Simulation summary

Calculations on Na3AsS4 (space group P-421c) ((100) biaxial strain, ε = +2.4%) with PBE yield a volume per atom of 23.5 Å3/atom.
Calculations on Ga2NAs (space group R3m) (shear strain of +2.25% between the [11-20] and [0001] directions) with LDA yield a DOS within ~0.2 eV of E_F of 0.147 states/eV per atom.
With GFN1-xTB (tight binding), we obtain for h-BN (space group P63/mmc) (+1.5% uniaxial strain along [1-100]) a strain-induced change in total energy of 4.899 meV per atom and a uniaxial tensile stress (negative in compression) of 11.34 GPa.
Calculations on Zr2PtNiSn2 (space group R3m) with PBE yield an electron effective mass m* of 0.85 m₀.
With PBE, we obtain for CuCo2 (space group I4/mcm) a volume per atom of 11.9 Å3/atom.
Calculations on GaLiSe2 (space group R3m) (shear strain of +3.6% between the [1-100] and [0001] directions) with PBE yield a min. optical phonon freq. at Γ (imag. as negative) of 52.49 cm⁻¹.
With revPBE, we obtain for AlGa4InN6 (space group Cm) a directionally averaged hole effective mass (harmonic mean) of 0.510 m₀.
With r2SCAN, we obtain for LaYbTi2O6 (space group P4/mmm) (remark: doubtful: it includes the strain energy of another functional's geometry) a ΔE_f of -3.60 eV atom⁻¹.
With PBEsol, we obtain for IrRhAl2 (space group P4/mmm) a volume per atom of 13.2 Å3/atom.
With PBEsol, we obtain for a sheet of Zn4Se3Te (remark: doubtful) an ionization energy of 5.29 eV.
Calculations on Ga4ZnCdO8 (space group F-43m) with PBE (remark: doubtful) yield a directionally averaged hole effective mass (harmonic mean) of 2.071 m₀.
Calculations on TiSiO4 (space group P2) (+1.5% uniaxial strain along [001]) with PBEsol yield a maximum distance from O to its first-shell neighbors of 1.810 Å and an average strain perpendicular to the loading direction of -0.104 %.
With LDA, we obtain for InScN2 (space group R-3m) a directionally averaged hole effective mass (harmonic mean) of 0.406 m₀.
With PBEsol, we obtain for Sn2CuPdAg4 (space group Pm) ((001) biaxial strain, ε = -0.75%) a unit cell dimension a of 4.951 Å, a lattice constant b of 4.615 Å, a c lattice constant of 5.914 Å, a theoretical density of 10.31 g/cm³, a mean NN distance of 2.799 Å and a shortest center-to-vertex distance in the Sn coordination polyhedron of 2.796 Å.
Calculations on MgPt6Li (space group P4/mmm) with PET-OMAD-S (machine-learned potential) yield a Voigt–Reuss–Hill shear modulus of 87.13 GPa, an E_VRH of 224.9 GPa, a C11 of 261.2 GPa, a C12 of 136.0 GPa, a C13 of 139.5 GPa and a C33 of 259.6 GPa.
In experiments on Zr3Ag (P4/mmm), the volume is 20.78 Å³/atom (diffraction). Calculations on Zr3Ag (space group Pm-3m) with PBEsol yield a volume per atom of 20.5 Å3/atom.
With PBE, we obtain for In14Co7Zr9 (space group Fm-3m) a maximum local spin moment of 1.510 μB.
Calculations on NbZrO4 (space group P4/mmm) (+2.4% uniaxial strain along [110]) with MACE-MPA-0 (machine-learned potential) yield a strain-induced change in total energy of 8.760 meV per atom and a uniaxial tensile stress (negative in compression) of 10.52 GPa.
Calculations on NiPdCoFe3 (space group P4mm) with PBEsol yield a net spin moment of 1.89 μ_B/atom.
With LDA, we obtain for a sheet of MoS2 a calculated E_gap of 1.81 eV.
Calculations on Ti2LaKO6 (space group Pmm2) (shear strain of +1.8% between the [001] and [010] directions) with PBEsol yield a mean NN distance of 2.086 Å, a shortest center-to-vertex distance in the O coordination polyhedron of 1.903 Å and a maximum distance from O to its first-shell neighbors of 2.000 Å.
Calculations on In3Ga2BN6 (space group P3m1) with PBE (remark: doubtful: the gap is so narrow that the bands may be crossed or inverted) yield a calculated E_gap of 0.14 eV.
Calculations on 4H-SiC (space group P63mc) (shear strain of +3.6% between the [11-20] and [1-100] directions) with SevenNet-0+D3(BJ) (machine-learned potential) yield a strain-induced change in total energy of 5.033 meV per atom and a shearing stress (τ) of 4.375 GPa.
With r2SCAN+rVV10, we obtain for AlGa4In3P8 (space group Pm) a volume per atom of 22.0 Å3/atom.
Calculations on Zr3GeO8 (space group Amm2) (on the lattice of Zr3HfO8) with PBEsol yield a mean NN distance of 1.982 Å and an average distance from the Ge site to its 4 nearest neighbors of 1.932 Å.
With CHGNet 0.3.0 (machine-learned potential), we obtain for Fe2MnSi (space group R-3m) ((11-20) biaxial strain, ε = -3%) a strain-induced change in total energy of 16.25 meV per atom and a half-trace of the in-plane stress tensor (compression negative) of -8.840 GPa.
With PET-OMat-S (machine-learned potential), we obtain for AlGaZn (space group R-3m) a min. optical phonon freq. at Γ (imag. as negative) of 24.95 cm⁻¹.
As measured, unstrained FeLiPO4 (orthorhombic olivine, Pnma) has a saturation moment per atom of 0.6286 μB (single crystal, in a saturating field, 5 K, pulsed-field magnetization). Calculations on triphylite (FeLiPO4) (under uniaxial strain of +0.5% in the [100] direction) with PBEsol (remark: not the ground state) yield a net spin moment of 0.57 μ_B/atom.
With PBE, we obtain for Ga2ScN3 (space group P63mc) a theoretical density of 4.929 g/cm³, a mean NN distance of 1.993 Å, a unit cell dimension a of 3.317 Å, a c lattice constant of 16.02 Å and an average distance from the Sc site to its 4 nearest neighbors of 2.067 Å.
With PBEsol, we obtain for Ge3Si3N8 (space group P-6) ((0001) biaxial strain, ε = -0.8%) a unit cell dimension a of 7.771 Å, a c lattice constant of 3.005 Å, a theoretical density of 4.377 g/cm³, a mean NN distance of 1.759 Å, a shortest center-to-vertex distance in the Si coordination polyhedron of 1.727 Å and a maximum distance from Si to its first-shell neighbors of 1.753 Å.
Calculations on MgGeN2 (space group R-3m) (-1% biaxial strain in the (0001) plane) with PBEsol (remark: without LO-TO splitting) yield a highest optical phonon frequency at Γ of 685 cm⁻¹.
As measured, KBr (Fm-3m) has a band gap of 7.4 eV. Calculations on rock-salt KBr with GW (G0W0 from PBE) yield a calculated E_gap of 7.17 eV.